As measured, YPt3 (Pm-3m) has a formation enthalpy of -347.6 kJ/mol (direct synthesis calorimetry).
Task: estimate the PBE result for L12 YPt₃.
Answer: energy of formation -0.99 eV per atom

Experimentally, YbSe (Fm-3m) has a formation enthalpy of -443.9 kJ/mol (298 K).
Q: What does r2SCAN give for rock salt YbSe (Fm3̄m)?
A: The energy of formation is -2.27 eV per atom.

Q: What does r2SCAN0 give for orthopyroxene MnGeO₃?
A: The theoretical least direct gap is 4.11 eV.

Experimentally, TiAl3 (I4/mmm) has a = 3.84, c = 8.596 Å (tI8).
Task: estimate the HSE06+D3 result for D022 TiAl3 (I4/mmm).
Answer: lattice constant a 3.754 Å and lattice constant c 8.442 Å

Experiment gives Bi12TiO20 (I23) a band gap of 3.1 eV (sillenite, single crystal).
Q: What does HSE06+D3 give for sillenite-type Bi₁₂TiO₂₀?
A: The theoretical band gap is 3.48 eV.

Task: estimate the PBE result for CdI2-type VCl₂.
Answer: volume 24.8 Å³ per atom

In the lab, Rb3Ta2AsS11 (Cc) shows an optical gap of 2.21 eV (powder, electronic absorption spectroscopy).
Q: What does vdW-DF2 give for Rb3Ta2AsS11 (Cc)?
A: The theoretical least direct gap is 1.83 eV.

When PbHfO3 (Pbam) is measured, the bulk modulus is 142 GPa (orthorhombic perovskite).
Q: What does r2SCAN give for PbHfO3 (Pbam)?
A: The bulk modulus is 140 GPa.

When CuP2 (P21/c) is measured, the volume is 16.14 Å³/atom (diffraction).
Task: estimate the PBEsol result for monoclinic copper phosphide CuP₂ (P2₁/c).
Answer: volume 15.6 Å³ per atom

Q: What does rVV10 give for monoclinic thallium copper niobium selenide Tl₃CuNb₂Se₁₂ (P2₁/c)?
A: The energy of formation is -0.42 eV per atom.

Q: What does r2SCAN give for AlB2-type CrB2 (P6/mmm) (remark: in its own antiferromagnetic order)?
A: The net moment is 0.00 μB per atom.

Q: What does B3LYP give for L12 NbRh₃?
A: The isotropic shear modulus is 147 GPa, the isotropic Young's modulus is 369 GPa, the isotropic Poisson's ratio is 0.257, the elastic constant C11 is 409 GPa, the elastic constant C12 is 176 GPa and the elastic constant C13 is 176 GPa.

Measurements on SnS (Pnma) find a volume of 24.54 Å³/atom (diffraction).
Q: What does LDA give for alpha-SnS (Pnma)?
A: The volume is 22.7 Å³ per atom.

In experiments on Sc2O3 (Ia-3), a = 9.844 Å (bixbyite).
Q: What does MS2 give for cubic Sc₂O₃?
A: The lattice constant a is 9.835 Å.

Task: estimate the r2SCAN, corrected for spin-orbit coupling result for pyrochlore La2Hf2O7 (Fd-3m).
Answer: theoretical least direct gap 4.84 eV

Q: What does revPBE+D3 give for wulfenite (PbMoO₄) (I4₁/a) (remark: D3 may have made this false; the highest polar mode's)?
A: The TO phonon at Γ is 752 cm⁻¹.

Task: estimate the LAK result for Cu3Au-type HfRh₃.
Answer: energy of formation -0.75 eV per atom

Task: estimate the r2SCAN+D4 result for BaSn2S5 (Pccn).
Answer: energy of formation -1.04 eV per atom

In experiments on NaFeO2 (Pna21), the volume is 13.60 Å³/atom (diffraction).
Q: What does PBE give for β-NaFeO₂?
A: The volume is 13.8 Å³ per atom.

In the lab, SrWO4 (I41/a) shows a formation enthalpy of -1639 kJ/mol (298 K, Barin's thermochemical tables).
Task: estimate the revTPSS result for scheelite SrWO₄ (I4₁/a).
Answer: energy of formation -2.62 eV per atom

Measurements on Sn2S3 (Pnma) find a = 8.864, b = 3.747, c = 14.02 Å (diffraction, on the paper's own axes).
Q: What does RPBE give for ottemannite Sn2S3 (Pnma) (remark: it relaxed far from the starting structure)?
A: The lattice constant a is 10.603 Å, the lattice constant b is 3.792 Å and the lattice constant c is 18.215 Å.

Q: What does r2SCAN0 give for cubic perovskite KCoF₃ (remark: the highest polar mode's)?
A: The TO phonon at Γ is 226 cm⁻¹.

As measured, PbTe (Fm-3m) has a = 6.462 Å (298 K).
Q: What does LAK give for rock salt PbTe (Fm3̄m)?
A: The lattice constant a is 6.712 Å.

In experiments on LiAlO2 (phase not stated), the Debye temperature is 676 K (calorimetric, low-temperature heat capacity).
Task: estimate the revPBE+D3 result for γ-LiAlO₂.
Answer: longitudinal speed of sound 7.82 km/s, transverse speed of sound 4.25 km/s and Debye temperature 643 K